Calculated properties

r2SCAN+D3(BJ) predicts that S in Cmme has a volume of 24 Å³ per atom. Measurements on S (Fddd) find a volume of 25.32 Å³/atom (diffraction).